Calculated properties

## CuMnSb (space group I-4m2, No. 119), +3% uniaxial strain along [110], other dimensions held
GGA-PBEsol results
density of states within about 0.4 eV of the Fermi level: 0.392 states/eV per atom
largest spin moment on one atom: 3.882 μB
energy relative to the unstrained cell: 5.122 meV/atom
uniaxial stress, positive in tension: 3.178 GPa
experiment: unstrained CuMnSb (F-43m): ordered moment 3.4 μB (for Mn, 10 K, time-of-flight neutron powder diffraction refinement)

## beta-cristobalite SiO2 (space group Fd-3m, No. 227), +2.4% uniaxial strain along [111]
DFT-LDA results
remark: without LO-TO splitting
top optical phonon: 1172 cm-1
experiment: unstrained SiO2 (P42/mnm): highest zone-centre phonon 966.2 cm⁻¹ (Raman)

## BiTaSe4 (space group C2/c, No. 15)
GGA-PBE results
shortest distance from Bi to another atom: 2.838 Å

## Mn3Co2Ni7 (space group P2/m, No. 10), +0.8% biaxial strain in the (001) plane
GGA-PBEsol results
longest distance from Mn to its first shell of neighbours: 2.509 Å
strain normal to the (001) plane: -0.473 %

## rock-salt SiC (space group Fm-3m)
GGA-PBEsol results
density of states within about 0.2 eV of the Fermi level: 0.138 states/eV per atom
energy relative to the P3m1 structure: 656.0 meV/atom

## Pd2Au (space group Immm, No. 71), +4.5% shear strain between [100] and [010]
GGA-PBE results
remark: without LO-TO splitting
top optical phonon: 175 cm-1

## lonsdaleite Ge, +0.5% uniaxial strain along [11-20]
GFN1-xTB (tight binding) results
volume: 24.4 Å³/atom
experiment: unstrained Ge (Fd-3m): volume 22.63 Å³/atom (diffraction)

## Co2AgAl3 (space group Cm)
GGA-PBEsol results
density of states within about 0.2 eV of the Fermi level: 0.538 states/eV per atom

## Ti3SiO8 (space group C2, No. 5)
GGA-PBEsol results
mean distance from the Ti site to its 4 nearest neighbours: 1.800 Å

## HgGaSSe, 2D sheet, +1% biaxial strain in its plane
r2SCAN meta-GGA results
density of states within about 0.2 eV of the Fermi level: 0.386 states/eV per atom

## A15 Ta3Au (space group Pm-3n), +1.5% biaxial strain in the (001) plane
PET-OMat-S (machine-learned potential) results
energy relative to the unstrained cell: 8.553 meV/atom
mean in-plane stress, positive in tension: 4.939 GPa

## HgTe (space group I-4m2, No. 119)
GGA-PBEsol results
density: 10.22 g/cm³
experiment: HgTe (phase not stated): density 8.1 g/cm³ (4 K)

## wurtzite ZnS (space group P63mc, No. 186)
RPBE results
volume: 21.0 Å³/atom
experiment: volume 19.81 Å³/atom (diffraction)

## MnBi2Te4, 2D sheet
vdW-DF results
ionization energy: 4.70 eV

## CaF2 (space group Fm-3m), -2% biaxial strain in the (001) plane
GGA-PBEsol results
energy relative to the unstrained cell: 7.317 meV/atom
mean in-plane stress, positive in tension: -3.954 GPa

## RbLiTa2O6 (space group Pmm2, No. 25), +2% uniaxial strain along [100], other dimensions held
optB88-vdW results
calculated smallest direct gap: 2.418 eV

## Cr6GaAl (space group Pm-3, No. 200)
MACE-MPA-0 (machine-learned potential) results
volume: 12.3 Å³/atom

## InBNSb (space group P3m1, No. 156), +1.5% biaxial strain in the (11-20) plane
PET-MAD-S 1.6 (machine-learned potential) results
volume: 17.8 Å³/atom

## Ga5AlN6 (space group P3m1, No. 156)
GGA-PBE results
volume: 11.9 Å³/atom

## Al2SeS (space group P-6m2, No. 187), on the lattice of Ga2SeS
HSE06@PBE results
calculated band gap: 1.77 eV

## NaH6SeO6F (space group R3, No. 146)
HSEsol results
calculated band gap: 5.08 eV

## KBaZrNbO6 (space group F-43m, No. 216), +0.8% biaxial strain in the (001) plane
SCAN results
remark: doubtful
hole mass (harmonic mean over directions): 1.414 m_e

## InGa2Al3N6 (space group Cm, No. 8)
HSE06@PBE results
calculated band gap: 3.18 eV

## HfW2Ti5C8 (space group C2/m, No. 12), +3.38% shear strain between [010] and [001]
r2SCAN meta-GGA results
mean distance to the nearest neighbour: 2.153 Å
shortest distance from C to its first shell of neighbours: 2.128 Å
longest distance from C to its first shell of neighbours: 2.262 Å

## Cd2Bi (space group P6/mmm)
GGA-PBE results
remark: without LO-TO splitting
top optical phonon: 122 cm-1

## Au4In (space group P-6m2, No. 187)
r2SCAN+rVV10 results
energy of formation: 0.02 eV/atom

## PbF2 (space group P212121, No. 19), +4.5% shear strain between [100] and [010]
GGA-PBEsol results
calculated smallest direct gap: 4.131 eV
experiment: unstrained PbF2 (cubic, Fm-3m): band gap 5.0 eV

## beta-Si3N4, +1.5% biaxial strain in the (11-20) plane
MACE-MPA-0 (machine-learned potential) results
volume: 10.8 Å³/atom
experiment: unstrained Si3N4 (P63/m): volume 10.40 Å³/atom (295 K, diffraction)

## AgAuS (space group Fddd, No. 70), -1.2% biaxial strain in the (001) plane
GGA-PBEsol results
remark: doubtful: the gap is so narrow that the bands may be crossed or inverted
calculated band gap: 0.13 eV

## Na5Pb2O6 (space group P-31m, No. 162)
SevenNet-0 (machine-learned potential) results
volume: 16.0 Å³/atom

## HfGeO4 (space group Cmmm, No. 65)
PBEsol0 results
calculated smallest direct gap: 4.010 eV

## CdBrI, 2D sheet, +0.8% biaxial strain in its plane
WC results
lowest optical phonon at the zone centre (negative if imaginary): 66.63 cm⁻¹